Simulation summary

r2SCAN gives a (01-18) slab of InCdSbTe (R3m) a specific surface energy of 0.35 J m-2.
r2SCAN predicts that CuCoHf2Ge2 (P3m1) has a cell volume per atom of 15.7 Å^3/atom.
In the lab, CdS (greenockite, P63mc) shows a thermal conductivity of 14 W/(m K) (in the basal plane). r²SCAN+rVV10 predicts that zinc-blende CdS (F-43m) (temperature: 300) has a r2SCAN-BTE phonon thermal conductivity at 300 K, maximised over all directions of 12.70 W/mK, an average LTC at 300 K excluding isotope scattering, from r2SCAN Boltzmann transport calculations of 13.36 W/mK, a r2SCAN BTE 4ph share of heat-carrying phonon scattering at T = 300 K of 35.3 %, a κ-weighted median phonon MFP (r2SCAN, BTE, 300 K) of 133.2 nm, a lattice contribution to the thermal conductivity along a at 300 K (Boltzmann transport, r2SCAN functional) of 12.70 W/mK and a BTE-calculated b-direction phonon thermal conductivity κ_ph at 300 K in r2SCAN of 12.70 W/mK.
Measurements on Mo3S4 (R-3) find a volume of 18.99 Å³/atom (diffraction). PBEsol gives Chevrel-phase Mo3S4 a cell volume per atom of 18.7 Å^3/atom.